Calculated properties

Crystal & Space group & experimental value & Functional & Result \\
\hline
4H-germanium & - & Ge (Fd-3m): electron mass = 0.082 m_e (light electrons (smaller of two masses)), electron mass = 0.081 mₑ (transverse) & r2SCAN meta-GGA & me* in the ab plane 0.081 mₑ; electron effective mass along c 1.3 mₑ \\
Y3Si6N11 & P4bm & - & r2SCAN meta-GGA & me* in the ab plane 3.0 mₑ; electron effective mass along c 1.9 mₑ \\
LaRh(BO3)2 & R-3, no. 148 & - & r2SCAN meta-GGA & me* in the ab plane 1.9 mₑ; electron effective mass along c 2.3 mₑ \\
Fe2O3 & Pna21 & - & r2SCAN+U & electron effective mass along [100] 4.7 mₑ \\
RbLiGa2Br8 & R-3, no. 148 & - & r2SCAN+rVV10 & me* in the ab plane 0.47 mₑ; electron effective mass along c 0.69 mₑ \\
FrNiNbO2F4 & C2, no. 5 & - & r2SCAN+U & effective mass of electrons normal to the (100) plane 0.69 mₑ; electron effective mass along [010] 18 mₑ; electron effective mass along c 38 mₑ \\
Mn5Sn(PO4)6 & P1, no. 1 & - & r2SCAN+U & electron mass 22° off the [11−1] direction 3.7 mₑ; effective electron mass at 21° to the b* axis 4.9 mₑ; effective electron mass at 16° to the c direction 7.9 mₑ \\
Mn(HF2)F3 & C2/c, no. 15 & - & r2SCAN+U+rVV10 & electron effective mass along c 0.81 mₑ; electron effective mass along [010] 47 mₑ \\
C10H10Br4MnN2 & C2/c, no. 15 & - & r2SCAN+rVV10 & effective electron mass at 17° to the c direction 8.1 mₑ; mn* at 17° to the bc-plane normal 20 mₑ; electron effective mass along [010] 22 mₑ \\
SrY2Se4 & Pnma, no. 62 & - & r2SCAN+rVV10 & electron effective mass along [010] 0.30 mₑ; electron effective mass along c 0.71 mₑ; electron effective mass along [100] 1.1 mₑ \\
Na6Si2Se7 & C2/c, no. 15 & - & r2SCAN+rVV10 & electron mass 5° off the ab-plane normal 0.32 mₑ; electron effective mass perpendicular to that direction 0.30 mₑ \\
Li2PoBr6 & P-31m, no. 162 & - & r2SCAN+rVV10 & me* in the ab plane 1.1 mₑ; electron effective mass along c 1.2 mₑ \\
FeTiWO6 & P42nm, no. 102 & - & r2SCAN+U & me* in the ab plane 2.6 mₑ; electron effective mass along c 1.4 mₑ \\
Cs3AgF6 & I4/mmm, no. 139 & - & r2SCAN meta-GGA & me* in the ab plane 0.70 mₑ; electron effective mass along c 8.2 mₑ \\
HgFeCl2 & C2/m, no. 12 & - & r2SCAN+U+rVV10 & electron effective mass along [010] 0.80 mₑ; electron effective mass along [100] 5.8 mₑ \\
KNbS2 & P63/mmc, no. 194 & - & r2SCAN meta-GGA & me* in the ab plane 1.0 mₑ; electron effective mass along c 0.68 mₑ \\
Ca4N2Te & Cmcm, no. 63 & - & r2SCAN meta-GGA & electron effective mass along [100] 0.53 mₑ; electron effective mass along [010] 0.61 mₑ; electron effective mass along c 0.95 mₑ \\
ZnIn2TeSe3 & P1, no. 1 & - & r2SCAN+rVV10 & electron mass 7° off the [11−1] direction 0.13 mₑ; electron mass 6° off the [1−10] direction 0.15 mₑ; electron mass 13° off the [111] direction 0.18 mₑ \\
spodumene (LiAlSi2O6) & - & - & r2SCAN meta-GGA & electron effective mass along [010] 0.47 mₑ; electron mass 13° off the [10−1] direction 0.48 mₑ; electron mass 21° off the [101] direction 0.49 mₑ \\
LiCr2TaO6 & R3, no. 146 & - & r2SCAN+U & me* in the ab plane 3.3 mₑ; electron effective mass along c 3.1 mₑ \\
C8H12O8Si & P-421c & - & r2SCAN+rVV10 & me* in the ab plane 3.3 mₑ; electron effective mass along c 1.9 mₑ \\
BaAg2S2 & P-3m1 & - & r2SCAN meta-GGA & me* in the ab plane 0.22 mₑ; electron effective mass along c 0.25 mₑ \\
LiRhI4 & C2/m, no. 12 & - & r2SCAN+rVV10 & electron effective mass along [010] 0.45 mₑ; electron effective mass at 18° from the a axis 2.7 mₑ; electron mass 18° off the ab-plane normal 6.2 mₑ \\
Sr4SeS3 & P4/mmm, no. 123 & - & r2SCAN+rVV10 & me* in the ab plane 0.41 mₑ; electron effective mass along c 0.43 mₑ \\
LiBaF4 & P-1, no. 2 & - & r2SCAN meta-GGA & electron mass 10° off the [1−10] direction 9.3 mₑ; electron mass 13° off the [11−1] direction 45 mₑ \\
C18H24N2O10S2 & P-1 & - & r2SCAN+rVV10 & electron effective mass along [100] 1.6 mₑ; conduction-band effective mass at 9° to the b direction 21 mₑ \\
Nb3TeI7 & P63mc, no. 186 & - & r2SCAN+rVV10 & me* in the ab plane 2.1 mₑ; electron effective mass along c 0.85 mₑ \\
CaFe4(PO4)4 & P1 & - & r2SCAN+U & electron effective mass along [100] 33 mₑ \\
C9H11NO6S & P-1, no. 2 & - & r2SCAN+rVV10 & electron effective mass along [100] 5.8 mₑ \\
C14H10Cl2N4 & C2/c & - & r2SCAN+rVV10 & electron mass 3° off the ab-plane normal 2.9 mₑ; electron effective mass at 3° from the a axis 4.1 mₑ; electron effective mass along [010] 46 mₑ \\
Rb2MgH3F & Immm & - & r2SCAN meta-GGA & electron effective mass along c 0.50 mₑ; electron effective mass along [100] 0.60 mₑ; electron effective mass along [010] 0.62 mₑ \\
C34H32CoN6O6 & P-1, no. 2 & - & r2SCAN+rVV10 & electron effective mass along [100] 2.0 mₑ; electron mass 10° off the [111] direction 18 mₑ \\